{"formula": "β-tridymite SiO2", "sg": "P63/mmc", "case": "+1.6% uniaxial strain along [0001], other dimensions held", "xc": "RPBE", "calculated energy band gap [eV]": 5.63, "lab value": "unstrained SiO2 (amorphous, fused silica): band gap 8.9 eV"}
{"formula": "KInSe2", "sg": "I-42d", "case": "-1% biaxial strain in the (001) plane", "xc": "HSE06@PBE", "calculated lowest direct band-gap energy E_dir [eV]": 2.196, "lab value": "KInSe2 (C2/c): optical gap 2.71 eV (at an unstated temperature, from a Tauc plot of absorption, on a film)"}
{"formula": "MgZn3O4", "sg": "P3m1", "xc": "AM05", "effective mass of electrons [m_0]": 0.22}
{"formula": "MoCoAl10", "sg": "R-3", "case": "+0.8% biaxial strain in the (0001) plane", "xc": "EAM (force field)", "remark": "doubtful: it relaxed to a cell whose proportions differ from the given one's by over 8%", "volume per atom [A^3/atom]": 16.5}
{"formula": "InNaO", "sg": "P4/mmm", "xc": "r²SCAN", "volume per atom [A^3/atom]": 16.5}
{"formula": "ZnTlGaO4", "sg": "R3m", "case": "+2% uniaxial strain along [11-20]", "xc": "GGA-PBE", "average Poisson strain [%]": -0.710}
{"formula": "Mo2SbS2", "sg": "P21/m", "case": "-1% uniaxial strain along [001]", "xc": "GGA-PBE", "density of states within about 0.2 eV of the Fermi energy [states/eV per atom]": 0.339, "strain-induced change in total energy [meV/atom]": 0.518, "applied uniaxial stress (σ > 0 for tension) [GPa]": -0.802}
{"formula": "MoNbSe4", "sg": "P-6m2", "xc": "vdW-DF-cx", "density of states within about 0.2 eV of the Fermi energy [states/eV per atom]": 0.469}
{"formula": "TiTa2NbCo8", "sg": "R3m", "case": "+1.6% uniaxial strain along [0001]", "xc": "RPBE", "density of states within about 0.4 eV of the Fermi energy [states/eV per atom]": 1.422, "spin polarisation of the electronic states near the Fermi level [%]": -9.87, "highest spin moment of any atom [μB]": 0.299}
{"formula": "LiBPbO4", "sg": "I-4", "xc": "r²SCAN", "calculated energy band gap [eV]": 1.66}
{"formula": "PbMgSeTe", "sg": "P3m1", "xc": "PBE0@PBE", "calculated energy band gap [eV]": 1.98}
{"formula": "VBiAl2O6", "sg": "R3", "case": "on the lattice of ScBiAl2O6", "xc": "LDA", "net magnetization [μB/atom]": 0.20}